Simulation summary

Task: estimate the r2SCAN result for ordered AlP$_{0.5}$As$_{0.5}$ (space group P3m1, No. 156) (remark: without LO-TO splitting).
Answer: ω$_{max}$(Γ) 469 cm⁻¹

Task: estimate the rev-vdW-DF2 result for PtRu (space group P-6m2, No. 187).
Answer: electronic density of states near the Fermi level (within about 0.2 eV) 1.424 states/eV per atom and ⟨v$_{F}$⟩ 3.537 10⁵ m/s

Q: What does PBE give for B2 CoFe (space group Pm-3m)?
A: The formation energy from the elements is -0.06 eV atom⁻¹.

Task: estimate the r²SCAN+D3(BJ) result for fcc Sb (space group Fm-3m).
Answer: volume 26.5 Å³ per atom
Experimentally, Sb (Fm-3m) has a volume of 24.49 Å³/atom (diffraction).

Q: What does PBEsol give for LaNi2Ge2 (space group I4/mmm) (+1% uniaxial strain along [001], other dimensions held)?
A: The avg. NN distance r$_{NN}$ is 2.539 Å, the minimum first-shell distance around Ni is 2.367 Å and the maximum distance from Ni to its first-shell neighbors is 2.367 Å.

Q: What does PBEsol give for TaTiSi2 (space group Cmmm) (on the lattice of ZrTiSi2)?
A: The calculated band-gap energy is 0.00 eV.

Task: estimate the PBE+rVV10L result for Ba3SnHf2O9 (space group P4/mmm).
Answer: calculated smallest direct gap 2.706 eV

Task: estimate the HSE06@PBE result for Ca2NCl (space group R-3m) (-3% uniaxial strain along [0001]).
Answer: calculated band-gap energy 3.61 eV

Task: estimate the PBEsol result for ordered In$_{0.5}$Ga$_{1.5}$O$_{3}$ (space group R3, No. 146) (-0.75% uniaxial strain along [0001]).
Answer: volume 10.4 Å³ per atom

Task: estimate the optB88-vdW result for WMo3Te8 (space group Imm2).
Answer: hole effective mass (harmonic mean over directions) 1.301 m0

Task: estimate the r2SCAN result for MgCdC$_{2}$S$_{6}$ (space group R-3, No. 148) (+1% biaxial strain in the (0001) plane).
Answer: ε$_{zz}$ (z normal to the (0001) plane) -1.137 %

Task: estimate the PET-OMat-S (machine-learned potential) result for NiCu (space group Cmmm) (at 12 GPa).
Answer: volume 10.6 Å³ per atom